When InGaAl4N6 (space group P3m1) (at 10 GPa) is calculated with PBEsol, the hole mass (harmonic mean over directions) is 0.789 m_e. We ran PBEsol on cotunnite (plumbous chloride) (-1.6% uniaxial strain along [100]) and found that its energy relative to the unstrained cell is 0.639 meV/atom and its uniaxial stress, positive in tension is -0.501 GPa. When CuAlCr4S8 (space group #216) (+2% biaxial strain in the (111) plane, other dimensions held) is calculated with PBE, the largest spin moment on one atom is 3.039 μB. Measurements on unstrained CuAlCr4S8 (F-43m) find an ordered moment of 2.2 μB (for Cr, 2 K, powder neutron diffraction). When TaZrTi2Si8 (space group #38) is calculated with PET-MAD-S 1.6 (machine-learned potential), the volume is 14.8 Å³ per atom. We ran PBEsol on Nb6PbGe (space group #187) and found that its calculated band gap is 0.00 eV. We ran PET-MAD-S 1.6 (machine-learned potential) on TlInNP (space group R3m) and found that its elastic constant C44 is 25.53 GPa, its Poisson's ratio (Hill average) is 0.331, its longitudinal speed of sound in a polycrystal is 4.139 km/s, its transverse speed of sound in a polycrystal is 2.082 km/s and its elastic Debye temperature is 251.4 K. We ran PBE on Na2Li2OTe (space group R-3m) (remark: doubtful; without LO-TO splitting) and found that its highest zone-center phonon is 444 cm⁻¹. We ran PBE on TaWC2 (space group #166) (+1.6% uniaxial strain along [1-100]) and found that its density of states within about 0.2 eV of the Fermi level is 0.375 states/eV per atom, its mean Fermi velocity is 7.339 10⁵ m/s, its energy relative to the unstrained cell is 4.050 meV/atom and its uniaxial stress, positive in tension is 7.255 GPa. When Na2ReCl6 (space group #225) is calculated with PBEsol, the magnetic moment is 0.33 μB per atom. When Sr2TiRuO6 (space group P4/mmm) is calculated with r2SCAN, the magnetic moment is 0.20 μB per atom. We ran PBE on TaSiCSn (space group #25) (-1.5% uniaxial strain along [001]) and found that its lattice constant a is 3.003 Å, its lattice constant b is 3.129 Å, its lattice constant c is 7.237 Å, its density is 8.298 g/cm³, its mean distance to the nearest neighbour is 2.135 Å and its shortest distance from Ta to its first shell of neighbours is 2.687 Å. We ran rigid-ion Morse (force field) on titanium orthosilicate (space group #65) (+0.5% biaxial strain in the (001) plane) and found that its lowest optical phonon at the zone centre (negative if imaginary) is 65.99 cm⁻¹.